First-principles data

Calculations on α-Li₂IrO₃ (space group No. 12) with r2SCAN+rVV10 yield a site-resolved spin magnetic moment of Ir of 0.00 μ_B. In the lab, Li2IrO3 (C2/m) shows an ordered moment of 0.4 μB (for Ir, 5.9 K, neutron powder diffraction).